Simulation summary

Calculations on beta-quartz silicon(IV) oxide with rSCAN yield a calculated energy gap of 6.19 eV. Experimentally, SiO2 (phase not stated) has a band gap of 9.0 eV (indirect).
With PET-OMat-S (machine-learned potential), we obtain for hexagonal Mn3Cu3AsP2 in P-62m (remark: not the ground state) a lowest optical-branch frequency at the BZ center (negative for an imaginary mode) of -94.17 cm^-1.
With GW (G0W0 from LDA), we obtain for trigonal TiSnS4 in P-3m1 a calculated energy gap of 1.03 eV.
With SCAN, we obtain for tetragonal CsPbCl2Br in P4/mmm (-1% uniaxial strain along [100]) an effective mass of electrons of 0.21 m_0.
With PBEsol, we obtain for monoclinic CoPd2Au2Cu in Pm (-1% biaxial strain in the (001) plane) an electronic density of states near the Fermi level (within about 0.2 eV) of 0.976 states/eV per atom, a spin polarization near E_F of -63.07 % and a maximum atom-resolved spin moment of 1.979 Bohr magnetons.
With SevenNet-l3i5 (machine-learned potential), we obtain for orthorhombic ordered HfGe0.5Si0.5O4 in Cmm2 a ΔH_f of -2.71 eV per atom.
Calculations on TiVO4 in P21/c (-0.5% biaxial strain in the (001) plane) with PBEsol yield a V/N of 9.9 Å3/atom.
Calculations on triclinic HgV2P4O14 in P-1 (-3% biaxial strain in the (010) plane, other dimensions held) with mBJ yield a maximum atom-resolved spin moment of 1.781 Bohr magnetons.
Calculations on trigonal AlGa2N3 in P3m1 with PET-OMat-S (machine-learned potential) yield a C44 of 100.4 GPa.
Calculations on rock-salt tantalum(IV) carbide in Fm-3m with PBE+SOC yield a V/N of 11.2 Å3/atom. Measurements on it find a volume of 11.04 Å³/atom (diffraction).
Calculations on TaWMo2P4 in P3m1 with PW91 (remark: doubtful: it includes the strain energy of another functional's geometry) yield a ΔH_f of 0.01 eV per atom.
With PBE, we obtain for SnSi3O8 in C2 an effective mass of electrons of 0.80 m_0.
With r²SCAN+rVV10, we obtain for NaGaSeTe in P63mc (on the lattice of InGaSeTe) an electronic density of states near the Fermi level (within about 0.2 eV) of 0.962 states/eV per atom.
Calculations on tetragonal B2AsSb in P-4m2 (+2% biaxial strain in the (001) plane) with PBE yield a strain along the (001) plane normal of -1.065 %.
Calculations on cubic ThFe2 in Fd-3m (spins alternating (001) planes) with PBEsol yield a net magnetization of 0.00 μB/atom.
Calculations on trigonal Ga3PAs2 in P3m1 with PBEsol yield a S-wave velocity of the polycrystalline material of 3.058 km/s and a Θ_D (elastic) of 361.6 K.